Calculated properties

NbRu2Be (Fm-3m, No. 225) by r2SCAN meta-GGA => net magnetic moment 0.00 μB per atom
Li2CaSn (Fm-3m, No. 225) by DFT (PBE) => formation energy -0.51 eV per atom
TlAuTe (P213) by r²SCAN+rVV10 => formation energy -0.15 eV per atom
KCu3Te2 (C2/m, No. 12) by HSE06 hybrid DFT => calculated band gap 1.10 eV
potassium lanthanum sulfide (R-3m, No. 166) by r²SCAN+rVV10 => volume 28.7 Å³ per atom [experiment: volume 28.79 Å³/atom (300 K, diffraction)]
BaCoMnOSe2 (P2_1/m, No. 11) by HSE06 hybrid DFT => calculated band gap 2.92 eV
La3Mn2Si2H4 (I4/mmm) by r2SCAN meta-GGA => density 5.27 g/cm³, energy above competing phases 4 meV/atom, cohesive energy 4.07 eV/atom, states at Fermi level 0.30 per eV per atom
stannous chloride (Cm, No. 8) by r²SCAN+rVV10 => energy above competing phases 16 meV/atom, cohesive energy 3.23 eV/atom [experiment: SnCl2 (Pnma): cohesive energy 870.6 kJ/mol, or 3.008 eV per atom (enthalpy of atomisation at 298.15 K)]